* chalcopyrite ZnGeAs2 [I-42d], Ta substituting for Zn, 1 in 8: hybrid DFT (HSE06) (remark: doubtful: the k-mesh, or the interpolation on it, may be too coarse) total spin magnetic moment of the cell 1 μB, maximum local spin moment 0.586 μB
* TaCu3Zn2 [P4/mmm], neutral Zn vacancy, 24-atom cell, from the pure elements: r2SCAN+SOC (remark: doubtful) defect formation enthalpy ΔHf 1.63 eV
* Mn4Co8Al2SnSi [C2/m]: hybrid DFT (HSE06) electronic density of states near the Fermi level (within about 0.4 eV) 0.393 states/eV per atom, DOS spin polarization near EF -32.56 %, maximum local spin moment 3.866 μB
* rhombohedral Ga2Al3N3P2 [No. 160], Ge substituting for P (next to 1 Al and 3 Ga), 1 in every 8 substituted: DFT (r2SCAN) unit-cell parameter a 3.386 Å, cell parameter along the c axis 43.05 Å, mean dopant-site bond length (CN = 4) 2.336 Å, volume change per atom 0.263 %
* monoclinic PdNi3N [No. 12]: DFT (r2SCAN) unit-cell parameter a 5.338 Å, b 10.83 Å, cell parameter along the c axis 3.699 Å
* trigonal FrAg3S2 [No. 164], Se substituting for S, 1 in every 12 substituted: DFT (r2SCAN) unit-cell parameter a 5.939 Å, cell parameter along the c axis 6.413 Å, mean dopant-site bond length (CN = 3) 2.494 Å, volume change per atom 0.783 %
* tetragonal FeCo5 [No. 123], (101) facet, 14.3 Å thick: hybrid DFT (HSE06) magnetization M 2.09 Bohr magnetons per atom
* tetragonal Ti2VSn [No. 123]: DFT (PBEsol) calculated band gap Eg 0.00 eV
* rhombohedral Sc4CoZnGa2 [No. 166], Cd substituting for Zn, 1 in every 4 substituted: PBEsol+DMFT long-time d-shell moment in the paramagnet (maximum over sites) 0.809 μB, maximum instantaneous local moment of a d shell 1.609 μB
* tetragonal La3Zn2 [No. 139], Y substituting for La (13-fold site), 1 in every 15 substituted: MACE-MPA-0 (machine-learned potential) substitution energy E_sub 0.02 eV
* CuAl2-type diiron boride: DFT (r2SCAN) unit-cell parameter a 5.091 Å, cell parameter along the c axis 4.234 Å; vs measured: a = 5.109, c = 4.249 Å (tetragonal I4/mcm, 0 K)
* Cu3Sb [R-3m]: DFT (PBEsol) (remark: doubtful) electronic density of states near the Fermi level (within about 0.4 eV) 0.263 states/eV per atom